Simulation summary

TiIrCoRu [F-43m] / PBEsol+SOC / magnetic moment 0.7 μB/atom
ScPt₅Sb [P4/mmm] / MACE-MPA-0 (machine-learned potential) / shear modulus (Hill average) 62.75 GPa / Young's modulus (Hill average) 168.2 GPa / elastic constant C11 233.9 GPa / elastic constant C12 147.7 GPa / elastic constant C13 144.3 GPa / elastic constant C33 243.4 GPa
BaMg₂Si₂O₇ [C2/c], -2% uniaxial strain along [100] / hybrid DFT (HSE06) / theoretical smallest direct gap 6.629 eV / hole mass (harmonic mean over directions) 5.104 m_e
Pt₂PdFe₉ [P4/mmm], -1.5% uniaxial strain along [001], other dimensions held / EAM (force field) / energy relative to the unstrained cell 1.242 meV/atom / uniaxial stress, positive in tension -2.158 GPa
K₂LiAg₃V₂O₈ [P4̄], -1% biaxial strain in the (001) plane / DFT-PBEsol / energy relative to the unstrained cell 0.405 meV/atom / mean in-plane stress, positive in tension -0.450 GPa
ZrSe₃ [P2₁/m] / rev-vdW-DF2 / onset of strong absorption (10 per μm) 1.262 eV / reflectance at 589 nm 35.91 % / refractive index at 589 nm 3.603 / extinction coefficient at 589 nm 1.140 / refractive index at 193 nm 1.203 / extinction coefficient at 193 nm 2.139
MgNiO₂ [Pmmm] / PET-OMat-S (machine-learned potential) / volume 10 Å³/atom
CeFe₂Al₃ [P6/mmm] / DFT (LDA) (remark: not the ground state) / density of states within about 0.2 eV of the Fermi level 1.487 states/eV per atom / spin polarisation near the Fermi level -18.45 % / largest spin moment on one atom 0.706 μB
HgF₂ [P4₂/mnm] / DD-RSH-CAM / theoretical band gap 4.7 eV
La₂Mg₆SiGe [Amm2] / HISS / density of states within about 0.2 eV of the Fermi level 0.360 states/eV per atom
TiMnIrRu [P-43m] / DFT (r2SCAN) / volume 14 Å³/atom
AgAlS2 [Ama2] / hybrid DFT (HSE06) / theoretical smallest direct gap 1.254 eV [measured: AgAlS2 (I-42d): band gap = 3.13 eV (single crystal, room-temperature gap)]
Sc₃Al [Pm3̄m] / DFT (LDA) / density of states within about 0.2 eV of the Fermi level 1.317 states/eV per atom / mean Fermi velocity 2.424 10⁵ m/s / shear modulus (Hill average) 45.46 GPa / Young's modulus (Hill average) 111.8 GPa / elastic constant C11 115.0 GPa / elastic constant C12 45.72 GPa
chalcopyrite MgSiP₂ [I4̄2d] / B1WC / theoretical smallest direct gap 2.047 eV [measured: band gap = 2.34 eV (chalcopyrite, UV-vis-NIR transmittance)]
cubic ZrN / hybrid DFT (HSE06) / density of states within about 0.4 eV of the Fermi level 0.262 states/eV per atom
MnSi [P2₁3], on the lattice of WSi / WC / magnetic moment 1.0 μB/atom [measured: unstrained MnSi (cubic B20, P213): saturation moment per atom = 0.2 μB (single crystal, SQUID magnetometry)]
ZrAu3S4 [P-43m] / OFR2 / volume 26 Å³/atom
Ba₃Ta₂CrO₉ [P3̄m1], -2% uniaxial strain along [0001] / r2SCAN-L / magnetic moment 0.1 μB/atom
TaNbRuCo₃ [R3m] / DFT-PBEsol / lattice constant a 4.739 Å / lattice constant c 11.97 Å / density 11.80 g/cm³ / mean distance to the nearest neighbour 2.512 Å / shortest distance from Nb to its first shell of neighbours 2.785 Å / longest distance from Nb to its first shell of neighbours 2.938 Å
BaSr₃O₃ [Imm2], +0.5% biaxial strain in the (001) plane / hybrid DFT (HSE06) / theoretical smallest direct gap 0.631 eV
Sn₂Ge₅Se₇ [R3̄m], +3% biaxial strain in the (0001) plane / hybrid DFT (HSE06) / theoretical band gap 0.0 eV
Bi₃Se₄ [R3̄m], -3% biaxial strain in the (0001) plane / r2SCAN+D3(BJ) / theoretical band gap 0.0 eV
Ga₄SnSb₂Te [Cm] / PET-MAD-S 1.6 (machine-learned potential) / formation energy -0.2 eV/atom
PbAg₂C₂O₆ [P3̄] / rev-vdW-DF2 / volume 15 Å³/atom
21H-SiC [P3m1], -1.5% biaxial strain in the (0001) plane / DD-RSH-CAM / theoretical smallest direct gap 4.008 eV [measured: unstrained SiC (cubic, F-43m): smallest direct gap = 6.0 eV (300 K)]
CsLuZnF6 [P312] / DFT-PBEsol / formation energy -3.2 eV/atom
FeCuAl [P4/nmm], spins up-down-up-down / SCAN+rVV10 / largest spin moment on one atom 1.677 μB
CaSn2S3 [P-3m1] / PET-MAD-S 1.6 (machine-learned potential) / volume 24 Å³/atom
LiPt₃ [Pm3̄m], on the lattice of ErPt3 / DFT-PBEsol / bulk modulus 75 GPa
Cs₂LiCoF₆ [P3̄m1] / AM05 / largest spin moment on one atom 2.969 μB
Mn₂C [Pnnm], spins parallel / hybrid DFT (HSE06) / magnetic moment 1.8 μB/atom
LaPtPd2Ga2 [Cmmm], -3.6% biaxial strain in the (010) plane / DFT (r2SCAN) / strain normal to the (010) plane 3.391 %